When rhombohedral SrCdAsI [R-3m] (+1% isotropic strain within the (0001) plane) is calculated with HSE06+D3(BJ), the theoretical minimum direct energy gap is 1.473 eV, the strain energy is 1.507 meV atom⁻¹ and the avg. in-plane stress (+ = tension) is 0.772 GPa.
We ran DD-RSH-CAM on Mg2Zn3S4Se [Imm2] and found that its theoretical minimum direct energy gap is 4.067 eV.
Experiment gives Ga0.75Al0.25N (alloy, P63mc) a band gap of 3.95 eV (film, 106 nm, 300 K, spectroscopic ellipsometry). When trigonal ordered Ga0.75Al0.25N [P3m1] is calculated with HSE06, the theoretical minimum direct energy gap is 3.642 eV.
When triclinic YIn2ScO6 [P1] is calculated with r2SCAN, the theoretical minimum direct energy gap is 3.176 eV.
When CdAl2S4 (I-4) is measured, the band gap is 3.94 eV (single crystal, 85 K, transmittance and reflectance). When rhombohedral cadmium aluminum sulfide (CdAl2S4) [R-3m] is calculated with DD-r²SCANH, the theoretical minimum direct energy gap is 3.337 eV.
We ran DD-RSH-CAM on Hf2SnTiO8 [Cmm2] and found that its theoretical minimum direct energy gap is 5.364 eV.
We ran AK13 on tetragonal ordered SrS0.2Se0.8 [I4/mmm] (P = 4 GPa) and found that its theoretical minimum direct energy gap is 3.738 eV.
We ran HSE06 on trigonal BaLuO6Br [P312] and found that its theoretical minimum direct energy gap is 2.938 eV.